{"compound": "ZrTiSe4", "space_group": "P2/m", "system": "-2.4% biaxial strain in the (100) plane", "method": "r2SCAN+D3(BJ)", "lattice constant a [Å]": 6.161, "lattice constant b [Å]": 3.582, "lattice constant c [Å]": 6.208, "density [g/cm³]": 5.514, "mean distance to the nearest neighbour [Å]": 2.574, "shortest distance from Zr to its first shell of neighbours [Å]": 2.646}
{"compound": "β-Sn", "space_group": "I41/amd", "measured": "volume 27.05 Å³/atom (diffraction)", "method": "MS2", "volume [Å³/atom]": 26.5}
{"compound": "Cu2MgSnS4 (copper magnesium tin sulfide)", "space_group": "P-3m1", "method": "MACE-MPA-0 (machine-learned potential)", "formation energy [eV/atom]": -0.42}
{"compound": "ZrO2 (zirconium dioxide)", "space_group": "P42/nmc", "system": "(110) biaxial strain, ε = -3%", "measured": "unstrained ZrO2 (tetragonal, P42/nmc): band gap 5.8 eV", "method": "GGA-PBE", "calculated band gap [eV]": 3.85}
{"compound": "MgHgS2", "space_group": "R3m", "method": "GGA-PBE", "mean electron effective mass [m_e]": 0.13}
{"compound": "ZnGePAs", "space_group": "R3m", "method": "WC", "density of states within about 0.2 eV of the Fermi level [states/eV per atom]": 0.229, "mean Fermi velocity [10⁵ m/s]": 4.440}
{"compound": "WMoO6", "space_group": "P4/mmm", "method": "PET-OMat-S (machine-learned potential)", "elastic constant C44 [GPa]": 76.15}
{"compound": "SnGe5N8", "space_group": "R-3m", "system": "(11-20) biaxial strain, ε = -2.4%", "method": "GGA-PBEsol", "remark": "doubtful", "hole mass (harmonic mean over directions) [m_e]": 1.068}
{"compound": "PtCu3", "space_group": "Pm-3m", "method": "GGA-PBE", "volume [Å³/atom]": 13.0}
{"compound": "SnSiO4", "space_group": "Cmmm", "system": "(001) biaxial strain, ε = -1%", "method": "GW (G0W0 from PBEsol)", "calculated smallest direct gap [eV]": 4.367}
{"compound": "Co2GePd2Si5", "space_group": "P4mm", "method": "GGA-PBEsol", "volume [Å³/atom]": 12.9}
{"compound": "Y3Al2BN6", "space_group": "P3m1", "method": "HSE06@PBE", "calculated band gap [eV]": 2.85}
{"compound": "Ge5HfN8", "space_group": "I-4", "method": "revTPSS", "remark": "doubtful", "hole mass (harmonic mean over directions) [m_e]": 0.840}
{"compound": "ScIn3N4", "space_group": "Pm-3m", "system": "(001) biaxial strain, ε = -3%", "method": "HSE06", "calculated band gap [eV]": 1.31}
{"compound": "isoferroplatinum (Pt3Fe)", "measured": "ordered moment 3.3 μB (Cu3Au type, for Fe, 0 K, saturation moment)", "method": "GGA-PBEsol", "remark": "not the ground state", "elastic constant C44 [GPa]": 114.4, "largest spin moment on one atom [μB]": 3.197, "transverse speed of sound in a polycrystal [km/s]": 2.214, "elastic Debye temperature [K]": 304.7}
{"compound": "BaCaW2O8", "space_group": "I-4", "system": "at 15 GPa", "method": "r²SCAN", "calculated smallest direct gap [eV]": 4.658}
{"compound": "Nb3MoN4", "space_group": "Pm-3m", "method": "GGA-PBE", "density [g/cm³]": 8.403, "mean distance to the nearest neighbour [Å]": 2.199, "lattice constant a [Å]": 4.399, "mean distance from the Mo site to its 6 nearest neighbours [Å]": 2.199}
{"compound": "Ga2AlAs2Sb", "space_group": "P3m1", "method": "WC", "volume [Å³/atom]": 24.9}
{"compound": "MgZnAsBr", "space_group": "R3m", "method": "GGA-PBEsol", "density [g/cm³]": 3.743, "mean distance to the nearest neighbour [Å]": 2.478, "lattice constant a [Å]": 4.357, "lattice constant c [Å]": 19.79, "mean distance from the Mg site to its 3 nearest neighbours [Å]": 2.534}
{"compound": "CdZn5P4", "space_group": "P-42m", "method": "GGA-PBEsol", "volume [Å³/atom]": 18.7}
{"compound": "MoTe2 (molybdenum ditelluride)", "system": "sheet, +0.5% in-plane biaxial strain", "method": "GGA-PBE", "mean distance to the nearest neighbour [Å]": 2.746, "height between the outermost atoms [Å]": 3.611, "shortest distance from Mo to its first shell of neighbours [Å]": 2.746, "longest distance from Mo to its first shell of neighbours [Å]": 2.746}
{"compound": "CaCdGeP2", "space_group": "P63mc", "method": "SevenNet-l3i5 (machine-learned potential)", "volume [Å³/atom]": 23.9}
{"compound": "PbSrSn2Se6", "space_group": "Imm2", "method": "r²SCAN", "volume [Å³/atom]": 28.4}
{"compound": "D022 niobium trialuminide", "method": "GGA-PBE", "volume [Å³/atom]": 16.1}